Measurements on Sm10S19 (P42/n) find a volume of 21.35 Å³/atom (diffraction). DFT (r2SCAN) predicts that Sm10S19 [P4_2/n, no. 86] has a cell volume per atom of 22 A^3/atom. r²SCAN+rVV10 predicts that ZrTl2Br6 [R-3, no. 148] has a cell volume per atom of 32 A^3/atom. r²SCAN+U gives Ra2NiPaO6 [Fm-3m] a saturation magnetisation μ_0M_s of 0.077 T and a degree of spin polarisation at the Fermi energy of 100 %. DFT (r2SCAN) predicts that IrRhFeMg [F-43m, no. 216] has a CIELAB lightness L* of 82, an a* (CIELAB colour) of 1, a b* of 0.00 and a CIELAB chroma of 1.